Compound & Space group & System & observed & Theory & Remark & Result \\
\hline
InAlAsP & Cm, No. 8 & - & - & GW (G0W0@PBE) & - & computed band gap 1.77 eV \\
Hf3Nb2C5 & C2/m, No. 12 & point defect B(C) (site 3 of 3), 1 in 15 & - & DFT-PBEsol & doubtful: it relaxed to a cell whose proportions differ from the given one's by over 8% & ΔE_sub 0.45 eV \\
YVO4 (yttrium orthovanadate) & I41/amd, No. 141 & - & - & DFT-PBEsol & - & formation enthalpy -3.06 eV atom⁻¹ \\
WGeSi & I4mm, No. 107 & (110) face, 6.9 Å film & - & DFT-PBEsol & - & electronic density of states near the Fermi level (within about 0.2 eV) 0.623 states/eV per atom \\
hexagonal zinc telluride & P63mc, No. 186 & point defect Ga(Zn), under +1% of biaxial strain in the (0001) plane, 5.56% Ga & - & PBEsol+D3(BJ) & doubtful & net spin magnetisation per cell 0.242 Bohr magnetons; largest single-site spin moment (m_max) 0.052 Bohr magnetons \\
Ge5Si & Imm2 & (100) surface, 6.0 Å film, hydrogen-capped & - & DFT (LDA) & - & electron affinity (EA) 2.81 eV \\
NiSnSb2 & R3m, No. 160 & - & - & PET-OMat-S (machine-learned potential) & without LO-TO splitting & highest phonon wavenumber at q = 0 (without LO–TO splitting) 210 1/cm \\
cubic barium metaplumbate & Pm-3m, No. 221 & - & BaPbO3 (C2/m): volume 15.47 Å³/atom (diffraction) & DFT (LDA) & - & volume 15.4 A^3/atom \\
Fe2PtNi & Pmmm & (110) surface, 4.2 Å film & - & DFT-PBEsol & - & electron work function 5.06 eV \\
Hf4TaS6Te4 & P-3m1, No. 164 & - & - & rev-vdW-DF2 & - & electronic density of states near the Fermi level (within about 0.4 eV) 0.329 states/eV per atom \\
Al3V3N8 & R3, No. 146 & point defect Sn(Al), 1 in 6 & - & SevenNet-l3i5 (machine-learned potential) & - & ΔE_sub 2.84 eV \\
Y & - & (0001) film, about 11 Å thick & - & DFT-PBEsol & - & electron work function 3.32 eV \\
LaYAl2O6 & P4/mmm, No. 123 & - & - & DFT-PBE & - & volume 10.7 A^3/atom \\
galena (lead sulfide) & Fm-3m, No. 225 & (110) face, 14.6 Å film & bulk PbS (rocksalt, Fm-3m): smallest direct gap 0.41 eV (300 K, direct) & hybrid DFT (HSE06) & - & computed lowest direct bandgap 0.436 eV \\
WMoO6 & Pmn21, No. 31 & two-dimensional structure, 1 layer & - & rev-vdW-DF2 & - & conduction-band effective mass 0.50 m_0 \\
SnGe & Pmna, No. 53 & (100) face, 8.6 Å film, hydrogen-capped & - & DFT (LDA) & doubtful: it includes the strain energy of another functional's geometry & surface energy γ relative to the bulk crystal and gas-phase H2 0.317 J/m² \\